Al8Se7S (Cm, no. 8), Si_Al (site 8 of 8), substituted fraction x = 1/16
functional: hybrid DFT (HSE06)
remark: doubtful
total magnetic moment per cell: 0.500 μB
max. atomic spin moment ms: 0.017 μB

Ca3Hg2 (P4/mbm), (100) surface, 16.7 Å film
functional: DFT (PBE)
D(E) averaged from about 0.2 eV below to about 0.2 eV above EF: 0.711 states/eV per atom

KMgAs (P4/nmm, no. 129), Cu_Mg, substituted fraction x = 1/8
functional: DFT (PBE)
remark: doubtful
total magnetic moment per cell: 0.332 μB
max. atomic spin moment ms: 0.050 μB

ZrNbC2 (R-3m, no. 166), (11-20)-oriented surface, t_film = 6.5 Å
functional: DFT (PBE)
average distance from each atom to its closest neighbor: 2.116 angstrom
slab thickness between the outermost nuclei: 4.748 angstrom
shortest interatomic distance: 2.050 angstrom

LiMgPdHg (F-43m, no. 216)
functional: PET-OMat-S (machine-learned potential)
G_VRH: 14.29 GPa
E_Hill: 40.14 GPa
c11: 72.06 GPa
c12: 69.01 GPa
c44: 40.61 GPa
isotropic Poisson ratio (VRH): 0.405

Ti4PdPt3Sn4 (P-43m)
functional: rVV10
mh* (harmonic average over directions): 0.801 m0

GaAl3PSb3 (Amm2)
functional: PBE+D4
G_VRH: 34.05 GPa
E_Hill: 85.99 GPa

WMoSi4 (P-1)
functional: DFT (PBE)
volume per atom: 13.7 Å^3/atom

TiMoP2 (Imm2, no. 44)
functional: DFT (PBEsol)
lowest ω_opt(Γ) (< 0 if imaginary): 204.4 cm⁻¹

CsO3Cl (Pmn21, no. 31), (100)-oriented surface, t_film = 6.6 Å
functional: HSE06@PBE
calculated direct band gap: 6.717 eV

MnGe (P213), (001) surface, 7.0 Å film
functional: rSCAN
remark: doubtful: it includes the strain energy of another functional's geometry
surface energy: 1.15 J/m²

Zn5Se3Te2 (Imm2, no. 44), (100)-oriented surface, t_film = 6.2 Å
functional: DFT (PBEsol)
ionization potential (IP): 5.48 eV

WB (C2/c, no. 15), V_B^{×}, supercell size: 32 atoms
functional: DFT (PBE)
D(E) averaged from about 0.4 eV below to about 0.4 eV above EF: 0.335 states/eV per atom

AlPO4 (P21, no. 4), (001)-oriented surface, t_film = 9.0 Å
functional: PBE+D3
calculated E_gap: 3.70 eV
experiment: bulk AlPO4 (phase not stated): optical gap = 8.1 eV

CdCl2-type NiCl2, -4.5% biaxial strain in the (0001) plane
functional: PBE+D3(BJ)
max. atomic spin moment ms: 1.424 μB
experiment: unstrained NiCl2 (R-3m): ordered moment = 2.11 μB (for Ni)

InGa2Bi3 (P3m1), neutral Li interstitial, 24-atom cell, from the pure elements
functional: PBE+D3(BJ)
remark: doubtful: it includes the strain energy of another functional's geometry
defect formation energy: -0.75 eV